{"compound": "VMoIrAu", "space_group": "Pmmm", "method": "HSEsol", "computed VBM–CBM gap [eV]": 0.00}
{"compound": "SrLaAsS", "space_group": "R3m", "system": "applied [11-20]–[0001] shear of +3.6%", "method": "M06-SX", "computed E_g^dir [eV]": 1.702}
{"compound": "SrSnC", "space_group": "P4/nmm", "method": "PET-OMAD-S (machine-learned potential)", "wavenumber of the lowest-lying optical phonon at the Brillouin zone centre (negative if imaginary) [cm^-1]": 81.27}
{"compound": "SbPSe", "space_group": "Immm", "method": "SevenNet-0 (machine-learned potential)", "wavenumber of the lowest-lying optical phonon at the Brillouin zone centre (negative if imaginary) [cm^-1]": -79.03}
{"compound": "CrFeCoSn", "space_group": "F-43m", "method": "LDA", "average volume per atom [Å3/atom]": 12.4}
{"compound": "wurtzite BP", "space_group": "P63mc", "system": "+0.8% uniaxial strain along [11-20]", "method": "GFN1-xTB (tight binding)", "remark": "without LO-TO splitting", "highest phonon wavenumber at q = 0 (without LO–TO splitting) [cm^-1]": 786, "experiment": "unstrained BP (zinc blende, F-43m): highest zone-centre phonon 794 cm⁻¹ (300 K, Raman scattering)"}
{"compound": "TiAgZnIn", "space_group": "P4mm", "method": "PET-OMAD-S (machine-learned potential)", "average volume per atom [Å3/atom]": 16.9}
{"compound": "BaIrNiCu", "space_group": "R3m", "system": "-0.8% biaxial strain in the (0001) plane", "method": "HSE06", "remark": "without LO-TO splitting", "highest phonon wavenumber at q = 0 (without LO–TO splitting) [cm^-1]": 247}
{"compound": "CaMoAsO6", "space_group": "P312", "system": "lattice parameters set to BaMoAsO6 values", "method": "vdW-DF2", "average DOS within approximately ±0.2 eV of the Fermi level [states/eV per atom]": 0.442}
{"compound": "Mg5AsP7", "space_group": "Cm", "method": "r2SCAN", "CBM effective mass [mₑ]": 0.27}
{"compound": "ordered PbGe0.5Sn0.5", "space_group": "Pmm2", "system": "under 1.5 GPa pressure", "method": "HSEsol", "average DOS within approximately ±0.2 eV of the Fermi level [states/eV per atom]": 0.158}
{"compound": "RbPN2", "space_group": "Fd-3m", "method": "PBEsol", "average volume per atom [Å3/atom]": 13.1}